{"formula": "Hg₄Se₃Sn₂Te₃", "sg": "Cm, no. 8", "xc": "PBE", "volume [Å³/atom]": 27.8}
{"formula": "InN₅Sc₄", "sg": "Immm, no. 71", "xc": "PBEsol", "calculated band gap [eV]": 0.54}
{"formula": "As₂InTl", "sg": "P4/mmm, no. 123", "xc": "MACE-MPA-0 (machine-learned potential)", "formation energy [eV/atom]": 0.10}
{"formula": "O3-type sodium thiochromite", "case": "-2% biaxial strain in the (0001) plane", "xc": "PBEsol", "strain normal to the (0001) plane [%]": 1.584}
{"formula": "BCZn", "sg": "P6̄m2, no. 187", "xc": "PBE", "remark": "doubtful", "mean Fermi velocity [10⁵ m/s]": 8.447}
{"formula": "Au₂LaSi₂", "sg": "I4/mmm, no. 139", "xc": "PBE", "density of states within about 0.2 eV of the Fermi level [states/eV per atom]": 0.285}
{"formula": "beta-Li2TiO3", "sg": "C2/c", "case": "-1% biaxial strain in the (100) plane", "xc": "PBEsol", "remark": "doubtful", "hole mass (harmonic mean over directions) [m_e]": 1.512}
{"formula": "zinc-blende gallium monoarsenide", "sg": "F4̄3m, no. 216", "xc": "r2SCAN", "shear modulus (Hill average) [GPa]": 47.03, "Young's modulus (Hill average) [GPa]": 116.5, "elastic constant C11 [GPa]": 118.4, "elastic constant C12 [GPa]": 52.12, "elastic constant C44 [GPa]": 59.46, "measured": "shear modulus 46.6 GPa, Young's modulus 124 GPa, C11 122.1 GPa (298 K), C12 53.7 GPa (cubic, single crystal), C44 59.4 GPa (zinc blende)"}